First-principles data

crystal; space group; system; functional; result; measured
GeCO4; C2; at 7.5 GPa; hybrid DFT (HSE06); calculated VBM–CBM gap 5.29 eV; -
CsCl-type MnHg; Pm-3m; -; DFT (r2SCAN); "mean density of states in a window of roughly ±0.4 eV centred on EF 0.462 states/eV per atom; highest spin moment of any atom 4.154 μB"; ordered moment = 3.7 μB (powder, for Mn, neutron diffraction)
L12 La3In; Pm-3m; -; DFT (PBE); mean atomic volume 32.7 Å³ per atom; volume = 32.88 Å³/atom (diffraction)
MgZnO2; Pmn21; +1% biaxial strain in the (001) plane; PET-OMAD-S (machine-learned potential); "strain energy Es 1.457 meV per atom; half-trace of the in-plane stress tensor (compression negative) 1.896 GPa"; -
W2Mo; Fmmm; +0.75% [010] uniaxial strain; PET-MAD-S 1.6 (machine-learned potential); mean atomic volume 15.9 Å³ per atom; -
CuP2SbSe6; P-31c; +1.6% biaxial strain in the (11-20) plane; PBE+D3(BJ); "a 6.532 Å; lattice constant c 13.09 Å; density 5.019 g cm⁻³; mean NN distance 2.323 Å; min. Se–1NN distance 2.214 Å; distance from selenium to the furthest atom in its first coordination sphere 2.219 Å"; -
TiNbO4; I-4m2; -; DFT (PBEsol); net magnetic moment μ 0.11 μB per atom; -
SnGe3C4; R-3m; -; PET-OMAD-S (machine-learned potential); E_f 0.60 eV per atom; -
w-BN; P63mc; +0.5% biaxial strain in the (10-10) plane; GW (G0W0@PBE); calculated direct gap Eg,dir 10.16 eV; BN (hexagonal layered, P63/mmc): smallest direct gap = 6.36 eV (film, 300 K, photocurrent excitation spectroscopy)
rutile VO2; P42/mnm; -; DFT (PBE); "density 4.619 g cm⁻³; mean NN distance 1.923 Å; a 4.583 Å; lattice constant c 2.839 Å; ⟨d⟩ from the V site to its 6 NNs 1.930 Å"; density = 4.65 g/cm³ (tetragonal, theoretical density), a = 4.554, c = 2.856 Å (tetragonal VO2(R), above the 68 C transition)
paraelectric LiNbO3; -; at a pressure of 10 GPa; DFT (PBEsol); (V − V0)/V0 -5.524 %; -
L10 CoPt; P4/mmm; -; RPBE; "mean density of states in a window of roughly ±0.2 eV centred on EF 1.147 states/eV per atom; mean Fermi velocity ⟨vF⟩ 3.697 10⁵ m/s; DOS spin polarization near EF -65.81 %; highest spin moment of any atom 1.982 μB"; ordered moment = 1.7 μB (for Co, on a powder)